## NbS<sub>6</sub>TaW, 2D sheet
WC results
electron affinity: 5.79 eV

## 1T-VSe2 (space group P-3m1)
r²SCAN results
density of states within about 0.2 eV of the Fermi level: 0.490 states/eV per atom
mean Fermi velocity: 1.957 10⁵ m/s
spin polarisation near the Fermi level: 81.44 %
largest spin moment on one atom: 1.368 μB

## Hg2SeTe (space group R3m), at 3 GPa
PBE+D3 results
volume: 30.7 Å³ per atom

## BiSbSe4 (space group Cmcm)
SCAN results
remark: doubtful: it includes the strain energy of another functional's geometry
energy of formation: 0.00 eV per atom

## VPt3 (space group Pm-3m)
revPBE results
volume: 15.2 Å³ per atom
expt.: volume = 14.59 Å³/atom (diffraction)

## hexagonal Ag<sub>3</sub>Au (space group #187)
MACE-MPA-0 (machine-learned potential) results
energy of formation: -0.02 eV per atom

## hexagonal MoSn<sub>2</sub> (space group #180)
PBEsol results
remark: without LO-TO splitting
top optical phonon: 214 cm⁻¹

## rhombohedral ordered Cs<sub>0.5</sub>Na<sub>0.5</sub>F (space group #166)
revPBE results
energy of formation: -2.76 eV per atom

## monoclinic ordered CoGe<sub>0.5</sub>Si<sub>0.5</sub> (space group #4)
MACE-MPA-0 (machine-learned potential) results
volume: 11.5 Å³ per atom

## C40 Si<sub>2</sub>Ta (space group #181), -3% [1-100] uniaxial strain
PBEsol results
density of states within about 0.2 eV of the Fermi level: 0.380 states/eV per atom
energy relative to the unstrained cell: 16.13 meV/atom
uniaxial stress, positive in tension: -12.20 GPa

## Pt
PBEsol results
volume: 15.0 Å³ per atom
expt.: volume = 15.08 Å³/atom (diffraction)

## Ga5AlNSb5 (space group Cm)
PBE results
density of states within about 0.4 eV of the Fermi level: 0.196 states/eV per atom